Calculated properties

With PET-MAD-S 1.6 (machine-learned potential), we obtain for ZnAl7 in R-3m, #166 a formation energy from the elements of 0.01 eV per atom.
With DFT-PBEsol, we obtain for InGaAl4P6 in C222, #21 a V/N of 21.1 Å³/atom.
With DFT (LDA), we obtain for Sr2CaTi3O9 in Cmmm, #65 a cell length a of 5.439 Å, a unit-cell parameter b of 16.30 Å, a unit cell dimension c of 3.845 Å, a density of 4.899 g/cc, a mean nearest-neighbour (NN) spacing of 2.076 Å and a shortest Ca–X distance (X in the first shell) of 2.676 Å.
Calculations on ZrMoS5 in Pm, #6 (at 6 GPa) with GFN1-xTB (tight binding) yield a V/N of 20.7 Å³/atom.
Calculations on antifluorite Na2Se in Fm-3m, #225 with DFT-PBE yield a calculated min. direct gap of 2.111 eV.
As measured, unstrained BaZrO3 (cubic perovskite, Pm-3m) has a highest zone-centre phonon of 516 cm⁻¹ (single crystal, infrared reflectivity with Kramers-Kronig analysis). With DFT-PBE, we obtain for cubic perovskite BaZrO3 (-2.25% biaxial strain in the (001) plane, other dimensions held) (remark: without LO-TO splitting) a maximum zone-center phonon frequency (no LO-TO splitting) of 546 cm⁻¹.
Calculations on Hf2Fe4InAs in R-3m, #166 with SCAN yield a calculated min. direct gap of 0.497 eV.
With DFT-PBE, we obtain for Sr2YSbO6 in Fm-3m a harmonic mean of the directional hole effective masses of 1.354 m₀.
Calculations on ScAl3O6 in R32, #155 (R32 order with 38% unlike pairs) with SevenNet-0 (machine-learned potential) yield a V/N of 9.5 Å³/atom.
With DFT-PBEsol, we obtain for Li4YTaO6 in C2, #5 a calculated band gap Eg of 3.96 eV.
Calculations on WVN2 in Pmm2 with SCAN yield a calculated band gap Eg of 0.00 eV.
In experiments on BiTeCl (P63mc), the band gap is 0.77 eV (an absorption edge that doping may raise slightly, at 5 K, by infrared transmission, on thin flakes). With GW (G0W0@PBE), we obtain for BiTeCl in P63mc, #186 (-0.75% uniaxial strain along [0001]) a calculated min. direct gap of 1.804 eV.